BaNiZnF$_{6}$ in P312 was studied in r²SCAN, where its lattice constant a equals 5.335 Å, its lattice constant c equals 5.582 Å, its density equals 4.531 g/cm³ and its mean distance to the nearest neighbour equals 2.076 Å.
Within r²SCAN, RbNaTeCl6 in P312 is found to have a lattice constant a of 7.003 Å, a lattice constant c of 7.100 Å, a density of 2.471 g/cm³, a mean distance to the nearest neighbour of 2.669 Å, a shortest distance from Na to its first shell of neighbours of 2.789 Å and a longest distance from Na to its first shell of neighbours of 2.789 Å.
Cs$_{2}$AgCl in R3m was studied in HSE06, where its lattice constant a equals 5.069 Å, its lattice constant c equals 27.05 Å, its density equals 3.386 g/cm³ and its mean distance to the nearest neighbour equals 3.622 Å.
Ta2CN in P3m1 was studied in r²SCAN, where its lattice constant a equals 3.251 Å, its lattice constant c equals 5.886 Å, its density equals 11.95 g/cm³ and its mean distance to the nearest neighbour equals 2.036 Å.
Experiment gives unstrained CuInO2 (3-layer polytype, R-3m) a = 3.29, c = 17.39 Å (powder). delafossite CuInO2 in R-3m (+1% uniaxial strain along [0001]) was studied in r²SCAN, where its lattice constant a equals 3.299 Å, its lattice constant c equals 17.56 Å, its density equals 6.332 g/cm³, its mean distance to the nearest neighbour equals 1.932 Å, its shortest distance from In to its first shell of neighbours equals 2.189 Å and its longest distance from In to its first shell of neighbours equals 2.189 Å.
Within HSE06, BaGaAlSe$_{4}$ in P4/nbm ((001) plane strained biaxially by -1.5%) is found to have a lattice constant a of 7.998 Å, a lattice constant c of 6.274 Å, a density of 4.551 g/cm³, a mean distance to the nearest neighbour of 2.542 Å, a shortest distance from Al to its first shell of neighbours of 2.399 Å and a longest distance from Al to its first shell of neighbours of 2.399 Å.
Within r²SCAN, Li$_{4}$CaSb$_{2}$ in R-3m is found to have a lattice constant a of 4.666 Å, a lattice constant c of 24.36 Å, a density of 3.377 g/cm³ and a mean distance to the nearest neighbour of 2.824 Å.
In the lab, VRh (P4/mmm) shows a = 2.749, c = 3.595 Å (diffraction). Within r²SCAN, VRh in P4/mmm is found to have a lattice constant a of 2.718 Å, a lattice constant c of 3.628 Å, a density of 9.533 g/cm³, a mean distance to the nearest neighbour of 2.643 Å and a mean distance from V to its 12 nearest neighbours of 2.668 Å.
Measurements on CaO2 (I4/mmm) find a density of 3.23 g/cm³. Within r²SCAN, calcium dioxide (CaO$_{2}$) in C2/c is found to have a lattice constant a of 7.086 Å, a lattice constant b of 3.557 Å, a lattice constant c of 6.690 Å, a density of 3.242 g/cm³, a mean distance to the nearest neighbour of 1.789 Å and a β of the conventional cell of 118.9 °.
InSn$_{2}$ in C2/m was studied in r²SCAN, where its lattice constant a equals 5.721 Å, its lattice constant b equals 3.359 Å, its lattice constant c equals 8.560 Å, its density equals 7.205 g/cm³, its mean distance to the nearest neighbour equals 3.317 Å and its β of the conventional cell equals 99.22 °.
Within r²SCAN, KGeO6I in P312 (+1.2% uniaxial strain along [1-100]) is found to have a lattice constant a of 5.067 Å, a lattice constant c of 6.033 Å, a density of 4.179 g/cm³, a mean distance to the nearest neighbour of 1.988 Å, a shortest distance from Ge to its first shell of neighbours of 1.900 Å and a longest distance from Ge to its first shell of neighbours of 1.913 Å.
NbGaF6 in P312 (+0.8% biaxial strain in the (0001) plane) was studied in PBEsol (remark: doubtful), where its lattice constant a equals 5.662 Å and its lattice constant c equals 5.410 Å.
Within r²SCAN, BaPdCdGa in R3m (under uniaxial strain of -1% in the [0001] direction) is found to have a lattice constant a of 4.564 Å, a lattice constant c of 17.55 Å, a density of 6.700 g/cm³, a mean distance to the nearest neighbour of 2.873 Å, a shortest distance from Cd to its first shell of neighbours of 2.816 Å and a longest distance from Cd to its first shell of neighbours of 2.832 Å.
Fe$_{3}$GaSi$_{2}$ in P4/mmm was studied in r²SCAN, where its lattice constant a equals 2.753 Å, its lattice constant c equals 8.403 Å, its density equals 7.652 g/cm³, its mean distance to the nearest neighbour equals 2.367 Å and its mean distance from Ga to its 14 nearest neighbours equals 2.605 Å.
When unstrained CaMg2Bi2 (Al2CaSi2 type, P-3m1) is measured, the density is 5.8 g/cm³ (direct density measurement). When unstrained CaMg2Bi2 (CaAl2Si2 type, trigonal, P-3m1) is measured, a = 4.733, c = 7.678 Å (300 K, neutron powder diffraction). Within r²SCAN, CaMg$_{2}$Bi$_{2}$ in P-3m1 ((0001) plane strained biaxially by -0.75%) is found to have a lattice constant a of 4.712 Å, a lattice constant c of 7.736 Å, a density of 5.656 g/cm³, a mean distance to the nearest neighbour of 2.981 Å, a shortest distance from Bi to its first shell of neighbours of 2.900 Å and a longest distance from Bi to its first shell of neighbours of 3.307 Å.
In experiments on unstrained NbP2 (C2/m), the density is 5.392 g/cm³ (X-ray). Within r²SCAN, niobium diphosphide (NbP$_{2}$) in C2/m ((001) plane strained biaxially by -0.5%) is found to have a lattice constant a of 8.829 Å, a lattice constant b of 3.278 Å, a lattice constant c of 7.566 Å, a density of 5.362 g/cm³, a mean distance to the nearest neighbour of 2.456 Å and a shortest distance from P to its first shell of neighbours of 2.195 Å.